Calculations on cesium metaphosphate (CsPO3) (space group No. 71) with r2SCAN+D3(BJ) (remark: doubtful: it includes the strain energy of another functional's geometry) yield a formation energy of -2.30 eV/atom. In the lab, CsPO3 (P21/c) shows a formation enthalpy of -1241 kJ/mol (298.15 K, National Bureau of Standards evaluation).
With rVV10, we obtain for Ge1 O8 Se2 (space group No. 12) a formation energy of -0.70 eV/atom.
Calculations on ordered In0.6Ga0.4Sb (space group No. 160) with r2SCAN meta-GGA yield a formation energy of -0.22 eV/atom.
Calculations on Ca3 Ge1 Sn2 Te6 (space group No. 1) with optB88-vdW yield a formation energy of -1.01 eV/atom.
Calculations on ordered Mg0.25Cd0.75S0.25Te0.75 (space group No. 160) with r2SCAN meta-GGA yield a formation energy of -0.72 eV/atom.
Calculations on ordered LiZnAs0.75P0.25 (space group No. 8) with r2SCAN meta-GGA yield a formation energy of -0.60 eV/atom.
Calculations on VNi2Al (space group Fm-3m) with OFR2 yield a formation energy of -0.40 eV/atom.
Calculations on Au3 Co1 Ni2 O6 (space group No. 12) with GAM (remark: not the ground state; doubtful: it includes the strain energy of another functional's geometry) yield a formation energy of -0.26 eV/atom.
With r2SCAN meta-GGA, we obtain for ordered NaSi0.5Ge0.5H3 (space group No. 6) a formation energy of -0.09 eV/atom.
Calculations on Nb3Pd2 (space group I4/mmm) with r2SCAN+rVV10 yield a formation energy of -0.27 eV/atom.
With r2SCAN+SOC, we obtain for Mo4 N2 P1 Sn1 (space group No. 187) a formation energy of -0.19 eV/atom.
Calculations on Au1 Ni1 Ta2 (space group No. 99) with DFT-LDA (remark: doubtful: it includes the strain energy of another functional's geometry) yield a formation energy of -0.16 eV/atom.
With PET-MAD-S 1.6 (machine-learned potential), we obtain for K3Ag2AuF6 (space group C2/m) a formation energy of -1.99 eV/atom.
With PET-OMAD-S (machine-learned potential), we obtain for CsH2N (space group P1) a formation energy of -0.40 eV/atom. In the lab, CsH2N (P4/nmm) shows a formation enthalpy of -118.4 kJ/mol (single crystal, 298 K).
With r2SCAN meta-GGA, we obtain for Nb1 Sn1 Zr1 (space group No. 139) a formation energy of -0.47 eV/atom.
With RPA@r2SCAN, we obtain for As1 Ca1 La1 Te1 (space group No. 160) a formation energy of -1.71 eV/atom.